{"formula": "TaMoTe4", "sg": "P-6m2", "case": "neutral Ta-on-Mo antisite, 24-atom cell, from the pure elements", "xc": "PET-OMat-S (machine-learned potential)", "remark": "doubtful: it includes the strain energy of another functional's geometry", "defect formation enthalpy ΔHf [eV]": -0.3}
{"formula": "WMoTe4", "sg": "Cm", "case": "sheet, 4 layers", "xc": "r2SCAN+rVV10", "remark": "doubtful", "E_vac − E_CBM [eV]": 4.0}
{"formula": "Nb6InPb", "sg": "Pm-3", "xc": "PET-MAD-S 1.6 (machine-learned potential)", "formation energy from the elements [eV per atom]": 0.0}
{"formula": "Si5C", "sg": "C2/m", "case": "neutral V_{Si} center (site 4 of 5), C-rich case, periodic cell with 24 atoms", "xc": "LAK", "remark": "doubtful: it includes the strain energy of another functional's geometry", "defect formation enthalpy ΔHf [eV]": 3.2}
{"formula": "β-Si3N4", "sg": "P63/m", "case": "neutral N vacancy (site 1 of 2), 28-atom cell", "xc": "r²SCAN", "total spin moment ms of the cell [μ_B]": 1, "maximum spin magnetic moment on a single atom [μ_B]": 0.110}
{"formula": "A15 niobium-germanium", "case": "Ga_{Ge} center, 1 of 8 replaced", "xc": "MACE-MPA-0 (machine-learned potential)", "energy of substitution [eV]": 0.4}
{"formula": "GaAlO3", "sg": "R32", "xc": "r²SCAN", "lattice constant a [angstrom]": 4.882, "cell length c [angstrom]": 13.22, "crystal density [g cm⁻³]": 5.284, "average nearest-neighbour interatomic distance [angstrom]": 1.894, "average bond length from Al to its 6 closest atoms [angstrom]": 1.922}
{"formula": "GeSb2Se2Te2", "case": "neutral V_{Se} center (next to 3 Sb) in a sheet, 28-atom simulation cell", "xc": "optB88-vdW", "remark": "doubtful", "E_vac − E_CBM [eV]": 5.7}
{"formula": "Al2PAs", "sg": "P-4m2", "xc": "HSE03", "calculated largest spacing between adjacent energy levels near the Fermi level [eV]": 1.771, "calculated energy gap between occupied and unoccupied states [eV]": 1.771}
{"formula": "Ga", "sg": "Cmce", "case": "(010) surface, 11.5 Å film", "experimental value": "Ga (Cmce): work function 4.2 eV", "xc": "LDA", "electron work function [eV]": 4.6}
{"formula": "Tl4BrCl3", "sg": "Pm-3m", "xc": "PBEsol", "volume [A^3/atom]": 33}
{"formula": "hcp zinc", "sg": "P6_3/mmc", "case": "(0001) surface plane, d_slab = 16.2 Å", "experimental value": "work function 4.26 eV ((0001) face, photoelectric)", "xc": "PBE", "electron work function [eV]": 4.2}
{"formula": "GeSi9C4", "sg": "Cm", "case": "neutral Si_{i} center, 42-atom simulation cell", "xc": "r²SCAN", "maximum atomic displacement in the host lattice [angstrom]": 1.221}
{"formula": "Si6CGe5", "sg": "P3m1", "case": "Al_{Si} center (site 6 of 6), 1 of 18 replaced", "xc": "GFN1-xTB (tight binding)", "mean density of states in a window of roughly ±0.4 eV centred on EF [states/eV per atom]": 0.158}
{"formula": "Hf3SnS8", "sg": "P-3m1", "case": "neutral H_{i} center, 36-atom supercell, referenced to the pure elements", "xc": "PBE", "remark": "doubtful: it includes the strain energy of another functional's geometry", "defect formation enthalpy ΔHf [eV]": 0.8}
{"formula": "CuPt-ordered InGaP2", "sg": "R3m", "case": "(11-20) surface, 8.0 Å film", "xc": "LDA", "E_vac − E_CBM [eV]": 4.2}